At the DFT-HSE06 level, Ba₂Zr₃VF₂₀ (#1) shows a computed min. direct gap of 3.57 eV.

At the DFT-HSE06 level, 2H-BaNiO₃ shows a computed min. direct gap of 3.25 eV and a computed band gap with SOC of 3.24 eV.

According to DFT-HSE06, fergusonite HoNbO₄ (remark: 4f levels left out) has a computed min. direct gap of 5.38 eV. As measured, HoNbO4 (C2/c) has a band gap of 4.93 eV (monoclinic fergusonite, powder, UV-vis diffuse reflectance).

According to DFT-HSE06, BeAl₂SiN₄ (#121) has a computed min. direct gap of 4.69 eV.

At the DFT-HSE06 level, NiIn₂Se₄ (#164) shows a computed min. direct gap of 1.58 eV.

According to DFT-HSE06, CuAl₃As₂Se₂ (#115) has a computed min. direct gap of 2.05 eV, a computed band gap with SOC of 1.99 eV, a ρ of 4.19 g/cc and a formation energy with respect to competing phases of 11 meV/atom.

According to DFT-HSE06, Na₃WN₃ (#9) has a computed min. direct gap of 2.88 eV.

According to HSE06+D3, Ag₂HgSnTe₂Se₂ (#5) has a computed min. direct gap of 0.50 eV, a computed band gap with SOC of 0.34 eV, a ρ of 6.72 g/cc and a formation energy with respect to competing phases of 56 meV/atom.

According to DFT-HSE06, AgC₄N₃ (#46) has a computed min. direct gap of 4.71 eV and a computed band gap with SOC of 4.66 eV.

According to DFT-HSE06, α-GeS has a computed min. direct gap of 1.76 eV. Experiment gives it a smallest direct gap of 1.6 eV (single crystal, room-temperature absorption).

According to DFT-HSE06, orthorhombic CaTa₂O₆ has a computed min. direct gap of 5.15 eV and a computed band gap with SOC of 5.13 eV. In experiments on CaTa2O6 (phase not stated), the band gap is 4.0 eV.

At the DFT-HSE06 level, In3TaO7 (P-1) shows a computed min. direct gap of 3.23 eV, a ρ of 7.80 g/cc and a formation energy with respect to competing phases of 106 meV/atom.

At the DFT-HSE06 level, tetragonal Bi₄Ti₃O₁₂ shows a computed min. direct gap of 3.78 eV.

At the DFT-r2SCAN level, BaMg₂O₃ (#71) (spin-restricted) shows a computed min. direct gap of 4.04 eV.

According to HSE06+D3, Ge₂P₂Se₅ (#164) has a computed min. direct gap of 0.53 eV, a computed band gap with SOC of 0.51 eV, a ρ of 5.51 g/cc and a formation energy with respect to competing phases of 186 meV/atom.

At the DFT-HSE06 level, CaSeO3 (P21/c) shows a computed min. direct gap of 6.04 eV.